Formula, Symmetry, System, Functional, Remark, Result, lab value
HgAl8As9, I-4m2, -, r²SCAN, -, average volume per atom 23 Å³ per atom, -
CeRhSb, Pnma, -, r²SCAN, -, formation energy -1.1 eV atom⁻¹, -
10^20.46 cm⁻³ Ta-doped WS2 from growth at 900 °C and anion share 0.45, -, -, VASP (PBEsol with hybrid band edges), -, decimal logarithm of the hole number density per cubic centimetre 19.65; log₁₀ of the solute saturation concentration in cm⁻³ 20.51; thermodynamic supersaturation -0.116 eV, -
ThAs, Fm-3m, (100) surface, r²SCAN+rVV10, -, E_vac − E_F 3.1 eV, -
"BP, doped with 10^18.43 cm⁻³ Be, grown at 1100 °C with anion share 0.5", -, -, VASP (PBEsol with hybrid band edges), "in holes, at the solubility limit", log10 of the doping limit per cubic centimeter 18.64, -
TlMgCl3, R-3, -, r²SCAN+rVV10, -, magnetic moment per atom 0.0 μ_B/atom, -
ThOS, P4/nmm, -, HSE, -, calculated minimum direct energy gap 2.05 eV, "band gap = 2.22 eV (single crystal, single-crystal optical absorption)"
K2Cu9S6, Pm, -, r²SCAN, -, average volume per atom 17 Å³ per atom, -
"TiC gate on 2.1 nm HfO2 over a 0.5 nm SiO2 interlayer (3 O-plane and 4 contact-plane sites vacant, 3 N incorporated in the second plane)", -, -, Tsu-Esaki tunnelling with the PBEsol/HSE06 barrier and PBEsol band mass, -, base-10 logarithm of the gate leakage current density -5.04 A/cm², -
Ta2Au, Cmme, (001) surface, r²SCAN, -, E_vac − E_F 4.2 eV, -
LiLaSnSb, P4/nmm, -, r²SCAN+rVV10, -, calculated energy band gap 0.0 eV, -
K2ZnO2, Ibam, N on O's site, the study of a defect in HSE06 (on r²SCAN+rVV10's structures), -, donor ionisation energy E_C − E_D calculated with HSE06 3.21 eV; HSE06 defect acceptor level above the VBM 2.50 eV; HSE06 depth of the defect's deepest level from the nearer band edge 1.31 eV, -
Na2Ce2RhAs3, P63/mmc, -, r²SCAN+rVV10, -, formation energy -1.0 eV atom⁻¹, -
Ba2Si5N8, Pmn21, -, HSE, -, calculated energy band gap 4.1 eV, optical gap = 4.0 eV (reflection spectrum)
scheelite-type CsTcO4, -, -, r²SCAN, -, magnetic moment per atom 0.0 μ_B/atom, -
"GaAs with 40% GaP, doped with 10^19.6 cm⁻³ Zn, grown at 600 °C with anion share 0.7", -, -, VASP (PBEsol with hybrid band edges), -, decimal logarithm of the hole number density per cubic centimetre 19.42; acceptor binding energy 0.0314 eV; log10 of the compensating charge concentration in cm⁻³ 18.73; thermodynamic supersaturation 0.118 eV, -
cation-first junction between Al2Ga2PAs3 and underlying GaAs held at +0% strain, -, -, HSE06 with PBE spin-orbit shift and PBE potential alignment, positive if it keeps its carrier in the second material, valence band offset (VBO) 0.332 eV; conduction band offset (CBO) 0.235 eV, -
Ge center in Al12Ga36N48, -, -, "VASP (PBEsol, Makov-Payne)", -, depth of E(+/−) -0.931 eV; vertical (optical) ionisation energy 0.543 eV, -
Er2Ru2Pb, Cmmm, -, r²SCAN, 4f moments left out; the magnetic order is undecided, magnetic moment per atom 0.0 μ_B/atom, -
Cs, Fm-3m, NM calculation, r²SCAN+rVV10, -, calculated energy band gap 0.0 eV, "Cs (phase not stated): band gap = 0 eV (metallic, no gap)"
ThTa8Ru, P4/nmm, (001) surface, r²SCAN, -, E_vac − E_F 3.4 eV, -
10^19.3 cm⁻³ Ga-doped GeO2 from growth at 900 °C and anion share 1, -, -, our DFT code (r²SCAN), -, acceptor binding energy 0.112 eV, -
CaRu3Rh3P4, P-6m2, -, r²SCAN, -, D_calc 8.41 g/cm³; formation energy ΔE_cp relative to the most competing phases 13 meV/atom; E_coh 5.49 eV atom⁻¹; total density of states (TDOS) at E_F 0.29 per eV per atom, -
(10-10)-oriented ScIr6P4 surface, P-6, -, "PET-MAD (on structures that it relaxed, not DFT)", -, "activation energy for dissociative chemisorption of CO(g) (ML potential energies and geometries) 0.59 eV; CO dissociation barrier from the adsorbed state, with energies and relaxed structures from a machine-learned interatomic potential 2.90 eV", -